First-principles data

Formula; Space group; System; Functional; Remark; Result; experiment
KInSe2; I4/mcm; -; r2SCAN+rVV10; -; V/N 27.9 Å³ per atom; KInSe2 (C2/c): volume 31.17 Å³/atom (diffraction)
kagome Fe₃Sn₂; R3̄m, No. 166; -; r2SCAN; -; V/N 16.4 Å³ per atom; -
LaSiO₃F; P6̄2c, No. 190; (101̄0) surface; r2SCAN; -; E_surf 0.94 J/m^2; -
ThCu₂P₂; P3̄m1, No. 164; -; r2SCAN; -; bulk modulus K 117 GPa; -
Mn₃TeO₆; R3̄, No. 148; -; r2SCAN; -; V/N 12.0 Å³ per atom; volume 12.11 Å³/atom (293 K, diffraction)
In₂SnTe; I4̄2d, No. 122; Na incorporated on the In sublattice; the study of a defect (r2SCAN+rVV10, against HSE06's band edges); -; defect formation energy E_f (E_F at midgap, most favorable chemical potentials) 1.87 eV; -
CoIr3; P63/mmc; (0001) surface, slab: large; r2SCAN; -; r²SCAN adsorption energy of F 0.108 eV; -
V7Os; I4/mmm; -; r2SCAN; the magnetic order is undecided; net magnetic moment μ 0.00 Bohr magnetons per atom; -
Cd3V2O8; P21; (10-1) surface; r2SCAN; -; E_vac − E_VBM 6.69 eV; -
NiAs-type TiAs; -; (202̄1) surface; r2SCAN+rVV10; -; E_surf 1.67 J/m^2; -
PtSnS; Pca2₁, No. 29; -; r2SCAN, at 300 K with vibrations; -; V(300 K) from r2SCAN with phonon contributions 19.66 Å³ per atom; -
brannerite-type MgV2O6; C2/m; -; r2SCAN; -; bulk modulus K 59 GPa; -
ordered Mg₁.₅Zn₀.₅Au; P3̄m1, No. 164; (112̄0) surface; r2SCAN; -; E_surf 0.87 J/m^2; -
NdAsO₄; I4₁/a, No. 88; -; r2SCAN; 4f moments left out; net magnetic moment μ 0.00 Bohr magnetons per atom; -
Ba2Ge2Se5; Pnma; -; r2SCANh; -; net magnetic moment μ 0.00 Bohr magnetons per atom; -
Mg₂ZnS₃; Cmc2₁, No. 36; -; HSE06; -; heat of formation -1.37 eV atom⁻¹; -